[DFT-PBE] Al5As3Sb2 (Imm2), at the lattice parameters of Ga5As3Sb2: average electron effective mass = 0.35 m₀
[DFT-PBEsol] ErCoCuB2 (I-4m2): theoretical energy band gap = 0.00 eV
[WC] Ca3SnS (Pm-3m) (remark: doubtful: the gap is so narrow that the bands may be crossed or inverted): theoretical direct gap Eg,dir = 0.042 eV
[DFT-PBEsol] LiCo3O6 (C2/m), (001) plane strained biaxially by +2%, remaining dimensions unchanged: net magnetic moment μ = 0.20 μB per atom
[DFT-PBEsol] SnGe8Si (Cm) (remark: without LO-TO splitting): highest optical phonon frequency at Γ = 375 1/cm
[DFT-PBEsol] LaRu2As2 (I4/mmm): theoretical energy band gap = 0.00 eV; vs observed: band gap 0 eV (a metal, no gap)
[WC] Cu3Sn (P6_3/mmc), at 3 GPa: theoretical energy band gap = 0.00 eV; vs observed: Cu3Sn (Cmcm) at ambient pressure: band gap 0 eV (metallic, no gap)
[WC] IrCo3GeSi3 (R3), at 2.5 GPa: theoretical energy band gap = 0.00 eV
[TPSS] VTaNbC3 (P3m1): density of states N(E) averaged over approximately EF ± 0.2 eV = 0.413 states/eV per atom
[DFT-PBE] BAlAsSb (R3m) (remark: without LO-TO splitting): highest optical phonon frequency at Γ = 530 1/cm
[HSE06@PBE] HfZr3O8 (Pm): theoretical direct gap Eg,dir = 6.322 eV
[DFT-r2SCAN] NbTaN2 (P-3m1): wavenumber of the lowest-lying optical phonon at the Brillouin zone centre (negative if imaginary) = 174.3 1/cm